{"compound": "rhombohedral Cd₅Te₄S", "space_group": "R3m, #160", "method": "DFT (r2SCAN)", "volume [Å³ per atom]": 33.1}
{"compound": "Y2TeS", "space_group": "R3m", "method": "DFT (r2SCAN)", "volume [Å³ per atom]": 25.0}
{"compound": "1T-chromium ditelluride", "method": "vdW-DF-cx", "volume [Å³ per atom]": 24.7}
{"compound": "monoclinic Ga₂₄GeSi₅O₄₈", "space_group": "P2/m, #10", "method": "r2SCANh", "volume [Å³ per atom]": 10.4}
{"compound": "orthorhombic ZnCu₂Y₂", "space_group": "Immm, #71", "method": "r2SCAN+rVV10", "volume [Å³ per atom]": 19.3}
{"compound": "NaSn3Se4", "space_group": "I4/mmm", "method": "r2SCAN+rVV10", "volume [Å³ per atom]": 25.3}
{"compound": "CsTmSiS4", "space_group": "P212121", "lab value": "volume 26.38 Å³/atom (diffraction)", "method": "DFT (r2SCAN)", "volume [Å³ per atom]": 26.7}
{"compound": "orthorhombic AlSc₃Si₂", "space_group": "Immm, #71", "method": "r2SCAN+rVV10", "volume [Å³ per atom]": 18.6}
{"compound": "In2S", "space_group": "R-3m", "method": "r2SCAN+rVV10", "volume [Å³ per atom]": 24.6}
{"compound": "cubic BeNiP", "space_group": "F-43m, #216", "method": "DFT (r2SCAN)", "volume [Å³ per atom]": 11.2}
{"compound": "ZrS2", "space_group": "Fd-3m", "method": "DFT (r2SCAN)", "volume [Å³ per atom]": 23.9}
{"compound": "monoclinic GaZnGeAs₃", "space_group": "Cm, #8", "method": "r2SCAN+rVV10", "volume [Å³ per atom]": 22.4}
{"compound": "rock-salt lanthanum monoselenide", "lab value": "volume 27.82 Å³/atom (diffraction)", "method": "DFT (r2SCAN)", "volume [Å³ per atom]": 28.4}
{"compound": "monoclinic Sn₂Zn₂AsP₃", "space_group": "C2, #5", "method": "DFT (r2SCAN)", "volume [Å³ per atom]": 23.2}
{"compound": "cubic PtPbS", "space_group": "P2₁3, #198", "method": "DFT (r2SCAN)", "volume [Å³ per atom]": 20.5}
{"compound": "tetragonal Ga₃NiGdGe", "space_group": "I4mm, #107", "method": "DFT (r2SCAN)", "volume [Å³ per atom]": 17.5}
{"compound": "orthorhombic BiPr₃O₄Br₄", "space_group": "Pmm2, #25", "method": "DFT (r2SCAN)", "volume [Å³ per atom]": 22.0}
{"compound": "triclinic KTe₂F₉", "space_group": "P-1, #2", "method": "r2SCAN+rVV10", "volume [Å³ per atom]": 15.3}
{"compound": "cubic AlSc₃₂Sb₃₁", "space_group": "Im-3m, #229", "method": "DFT (r2SCAN)", "volume [Å³ per atom]": 23.7}
{"compound": "orthorhombic Pd₂Sr₃As₃", "space_group": "Cmcm, #63", "method": "DFT (r2SCAN)", "volume [Å³ per atom]": 24.7}
{"compound": "AgZn2InTe4", "space_group": "I-42m", "method": "hybrid DFT (HSE06)", "volume [Å³ per atom]": 31.5}
{"compound": "tetragonal Cd₂Au₄Na", "space_group": "I4/mmm, #139", "method": "DFT (r2SCAN)", "volume [Å³ per atom]": 20.0}
{"compound": "K2MgSnS4", "space_group": "I-4", "method": "hybrid DFT (HSE06)", "volume [Å³ per atom]": 28.6}
{"compound": "tetragonal Ga₂Pd₂Sm", "space_group": "I4/mmm, #139", "lab value": "volume 18.52 Å³/atom (298 K, diffraction)", "method": "DFT (r2SCAN)", "volume [Å³ per atom]": 18.6}